Q: What does r²SCAN give for K2FeF6 (space group C2/m)?
A: The V/N is 14.0 Å³/atom.

Q: What does r²SCAN give for K$_9$Te (space group P4/nmm)?
A: The net spin moment is 0.00 μB per atom.

Q: What does r²SCAN+U give for CrF6KTi (space group P4mm, tetragonal)?
A: The net spin moment is 0.00 μB per atom.

Task: estimate the r²SCAN+U result for NiTcO$_3$ (space group R3).
Answer: net spin moment 0.00 μB per atom

Task: estimate the PBE result for chromium(III) nitride (CrN) (space group Pm$\bar{3}$m).
Answer: V/N 9.3 Å³/atom
As measured, CrN (Fm-3m) has a volume of 8.92 Å³/atom (diffraction).

Q: What does r²SCAN give for Sc$_3$Ir$_3$Si$_2$B (space group P$\bar{6}$2m)?
A: The ρ$_{calc}$ is 9.79 g/cm³, the ΔE vs. competing phases is 116 meV per atom, the cohesive energy (E$_{coh}$) is 6.47 eV/atom and the total density of states (TDOS) at E$_F$ is 0.30 per eV per atom.

Task: estimate the r²SCAN result for AgSrI (space group Pnma).
Answer: shear modulus of elasticity 11 GPa and tensile modulus 29 GPa

Task: estimate the r²SCAN, Reuss's bound at 300 K result for CaZrN2 (space group R-3m).
Answer: Reuss bulk modulus K$_R$ at 300 K (r2SCAN) 167.4 GPa

Q: What does r²SCAN give for LaPt3Be2 (space group P6/mmm)?
A: The formation energy per atom is -1.02 eV/atom.

Q: What does r²SCAN+U+rVV10 give for CsCrCl3 (space group C2/c)?
A: The net spin moment is 0.00 μB per atom.

Q: What does PBE give for TiOsSi (space group P6$_3$/mmc)?
A: The ρ$_{calc}$ is 10.34 g/cm³, the ΔE vs. competing phases is 235 meV per atom, the cohesive energy (E$_{coh}$) is 6.63 eV/atom and the total density of states (TDOS) at E$_F$ is 0.71 per eV per atom.

Task: estimate the evGW0 from r²SCAN result for BaSc2Se4 (space group Cmcm).
Answer: lowest direct quasiparticle bandgap at the evGW₀ level 2.56 eV

Q: What does r²SCAN give for CeCo2P4 (space group I4/mmm)?
A: The ρ$_{calc}$ is 5.63 g/cm³, the ΔE vs. competing phases is 115 meV per atom, the cohesive energy (E$_{coh}$) is 4.62 eV/atom and the total density of states (TDOS) at E$_F$ is 0.49 per eV per atom.

Q: What does r²SCAN+U+rVV10 give for Cu$_2$CoO$_3$ (space group Pmmn)?
A: The computed VBM–CBM gap is 1.18 eV.
Experiment gives Cu2CoO3 (Pmmn) a band gap of 1.34 eV (nanostructure, diffuse reflectance).

Task: estimate the r²SCAN+rVV10 result for copper(II) sulphide (CuS) (space group P$\bar{3}$m1).
Answer: V/N 16.1 Å³/atom
Experimentally, CuS (P63/mmc) has a volume of 16.97 Å³/atom (diffraction).

Task: estimate the r²SCAN result for PbPtF$_4$ (space group I4/mcm).
Answer: shear modulus of elasticity 14 GPa and tensile modulus 38 GPa

Q: What does r²SCAN give for LaRu2Al2 (space group I4/mmm)?
A: The ρ$_{calc}$ is 6.86 g/cm³, the cohesive energy (E$_{coh}$) is 5.24 eV/atom and the total density of states (TDOS) at E$_F$ is 0.565 per eV per atom.

Q: What does HSE06 give for Na2TlSb (space group Fm-3m)?
A: The computed minimum direct band gap is 0.83 eV.

Task: estimate the r²SCAN+U result for Rb$_4$NiPd$_3$F$_{12}$ (space group R$\bar{3}$m).
Answer: formation energy per atom -2.28 eV/atom

Task: estimate the HSE06 result for Cs2NaTlF6 (space group Fm-3m).
Answer: computed VBM–CBM gap 5.66 eV

Task: estimate the r²SCAN result for NaLaMg$_2$Pb$_2$ (space group P4/nmm).
Answer: ρ$_{calc}$ 5.92 g/cm³, ΔE vs. competing phases -11 meV per atom, cohesive energy (E$_{coh}$) 2.80 eV/atom and total density of states (TDOS) at E$_F$ 0.43 per eV per atom

Q: What does r²SCAN give for I5PdRb2 (space group Cmmm, orthorhombic)?
A: The ρ$_{calc}$ is 4.33 g/cm³, the ΔE vs. competing phases is 11 meV per atom and the cohesive energy (E$_{coh}$) is 2.46 eV/atom.

Task: estimate the PBEsol result for Ti$_2$VH$_7$ (space group Cmcm).
Answer: ρ$_{calc}$ 4.20 g/cm³ and total density of states (TDOS) at E$_F$ 0.34 per eV per atom

Q: What does r²SCAN give for Ca$_3$In (space group Fm$\bar{3}$m)?
A: The net spin moment is 0.00 μB per atom.

Q: What does r²SCAN+rVV10 give for BaSrGa$_6$Te$_8$ (space group R$\bar{3}$m)?
A: The formation energy per atom is -0.78 eV/atom.

Q: What does HSE06 give for Ca$_5$S$_4$Br$_2$ (space group P$\bar{3}$m1)?
A: The computed VBM–CBM gap is 3.70 eV.

Q: What does r²SCAN+U give for CoHfF$_6$ (space group P$\bar{1}$)?
A: The computed VBM–CBM gap is 4.19 eV.

Q: What does r²SCAN give for K2PdP2 (space group Cmcm)?
A: The ρ$_{calc}$ is 3.33 g/cm³, the ΔE vs. competing phases is 207 meV per atom, the cohesive energy (E$_{coh}$) is 2.95 eV/atom and the total density of states (TDOS) at E$_F$ is 0.53 per eV per atom.
As measured, it has a density of 3.142 g/cm³ (K2PdAs2 type, X-ray).

Task: estimate the G0W0@HSE06 result for RbTlCl$_4$ (space group I4$_1$/a) (start: HSE06).
Answer: lowest direct HSE06+G0W0 bandgap 5.61 eV and G0W0 offset of the lowest direct gap above the band gap (HSE06 starting point) 0.00 eV

Q: What does r²SCAN give for RhGe$_3$P$_3$ (space group Cm)?
A: The ρ$_{calc}$ is 5.48 g/cm³, the ΔE vs. competing phases is 38 meV per atom and the cohesive energy (E$_{coh}$) is 4.23 eV/atom.

Task: estimate the r²SCAN+U with independent particles and HSE06's gap result for Mg$_2$CoO$_3$ (space group Immm) (gap: HSE06, wavelength: 400, thickness: 500).
Answer: IPA optical dielectric constant 3.36

Q: What does r²SCAN+rVV10 give for thortveitite-type zinc pyrovanadate?
A: The V/N is 11.9 Å³/atom.
As measured, Zn2V2O7 (C2/m) has a volume of 12.71 Å³/atom (diffraction).